Calculations on Ba2ZrPbO6 (Fm-3m, #225) (-3% biaxial strain in the (001) plane, other dimensions held) with HSE06@PBE yield a theoretical minimum direct energy gap of 4.405 eV.

Calculations on thortveitite-type Mg2As2O7 (C2/m) (+1.6% uniaxial strain along [100]) with PBEsol (remark: without LO-TO splitting) yield a highest Γ-point phonon frequency of 962 cm⁻¹. In experiments on unstrained Mg2As2O7 (C2/m), the highest zone-centre phonon is 1006 cm⁻¹ (powder, highest infrared absorption maximum).

With rVV10, we obtain for Ni4GeSi3 (R3) an average DOS within approximately ±0.2 eV of the Fermi level of 0.354 states/eV per atom.

With PBEsol, we obtain for In3Ga2P4As (R3m, #160) a lattice parameter a of 4.064 Å, a unit-cell edge length c of 49.86 Å, a density of 4.768 g cm⁻³, a mean nearest-neighbour distance of 2.439 Å, a min. As–1NN distance of 2.477 Å and a maximum first-shell bond length around arsenic of 2.630 Å.